DFT results

Co [Im-3m] by r²SCAN => volume 11 Å³/atom; vs observed: Co (Fm-3m): volume = 11.13 Å³/atom (diffraction)